We ran r2SCAN on Cs₂RbSc₉Hf₆N₁₈ [P-31m] and found that its ΔEf is -1.83 eV atom⁻¹. When BiScO₄ [I4₁/a] is calculated with r2SCAN, the ΔEf is -2.02 eV atom⁻¹. We ran PBEsol on the (0 0 1) facet of Cs₂La₄Th₂Ge₅Se₇ [P1] and found that its surface energy γ is 0.20 J m-2. When Mg₂NiZn₃ [R-3m] is calculated with HSE06, the theoretical band gap is 0.00 eV. When Sb₂TeSe₂ [R3m] is calculated with r2SCAN+rVV10, the ΔEf is -0.23 eV atom⁻¹. We ran r2SCAN on TiNb₂MoC₄ [P2₁/m] and found that its net spin moment is 0.00 μ_B/atom. When Li₇BiSe₂ [P6₃/mmc] is calculated with r2SCAN, the shear modulus is 25 GPa and the Young's modulus is 60 GPa. When Pd₃Al₄Ge [R3m] is calculated with r2SCAN, the shear modulus is 49 GPa and the Young's modulus is 131 GPa. We ran r2SCAN on PbTa₇O₁₉ [P2] and found that its V/N is 12.6 Å³/atom. We ran HSE06 on Ca₃MgCdO₅ [Cm] and found that its HSE06 Fermi surface complexity factor for electrons is 1, its HSE06 conduction-band effective mass in the light-mass direction is 0.36 m0, its effective mass m* of electrons along the axis of largest mass from the HSE06 hybrid functional is 0.40 m0, its smallest HSE06 direct gap between the first and second conduction bands near the band edge is 2.86 eV, its assured n-type complexity factor calculated with the HSE06 hybrid functional is 1 and its assured DOS mass md* for electrons from HSE06 is 0.38 m0. When Ba₂PbTeO₆ [C2/m] is calculated with r2SCAN+rVV10, the density is 7.30 g/cc, the E_compound − E_competing phases is -20 meV atom⁻¹ and the atomization energy per atom is 4.90 eV atom⁻¹. When Cs12Ag5BiCuV5Te24 [P1] is calculated with r2SCAN+rVV10, the net spin moment is 0.00 μ_B/atom. When MgGe₂SeCl₄ [P3m1] is calculated with r2SCAN, the theoretical band gap is 2.23 eV. When the (0 0 1) facet of IrPd₂₁Ge₈Te₆ [Cm] is calculated with PET-MAD, on structures that it relaxed and DFT didn't (remark: on the first side of (001), next to Ir), the MLIP energy of adjacent coadsorbed H₂ fragments (MLIP-relaxed structures) is -0.70 eV. When the (10-10) facet of LaAg₅ [P6/mmm] is calculated with the study of adsorption in HSE06 (starting from r2SCAN's structures), the ΔE_H* (HSE06) is -0.73 eV, the energy of adsorption of CO from the Heyd–Scuseria–Ernzerhof (HSE06) functional is -1.54 eV and the HSE06 adsorption energy difference E_ads(H) − E_ads(CO) is 0.81 eV. We ran r2SCAN on the (1 3 0) facet of Hf₄ZnN₂ [Cmcm] (remark: on (130), next to Hf) and found that its H₂O dissociation barrier relative to the adsorbed molecule at the r2SCAN level is 0.27 eV, its dissociative chemisorption energy of H₂O with fragments on neighbouring sites at the r²SCAN level is -3.08 eV and its transition-state energy ETS for dissociative adsorption of H₂O (r²SCAN) is -0.72 eV. We ran r2SCAN+U on Mn₂Cr₅SbO₁₂ [P-3m1] and found that its theoretical band gap is 1.22 eV. When Na₄CuCl₅ [C2/m] is calculated with derived from HSE06, and from the study of self-trapping (r2SCAN, with the carrier's self-interaction removed), with any spin-orbit correction, the theoretical conduction band minimum relative to the small hole polaron level, with any spin-orbit correction to Eg is 2.23 eV. When Ag₂₃PbHgO₄(PO₄)₇ [P1] is calculated with r2SCANh, the theoretical band gap is 1.16 eV. When Li4Ca3Si2N6 [C2/m] is calculated with r2SCAN, the r2SCAN high-frequency relative permittivity is 4.61. When Bi2Te3 [C2/m] is calculated with r2SCAN+D4, the compression modulus is 22 GPa. In experiments on Bi2Te3 (R-3m), the bulk modulus is 37.4 GPa (at room temperature). We ran r2SCAN on the (0 3 1) facet of LaIr₂InN [Cmcm] and found that its surface energy γ is 1.23 J m-2. When Zr₂CdO [P6₃/mmc] is calculated with r2SCAN, the ΔEf is -1.35 eV atom⁻¹. When YNiWO₆ [Pna2₁] is calculated with r2SCAN+U, the density is 7.00 g/cc and the E_compound − E_competing phases is 53 meV atom⁻¹.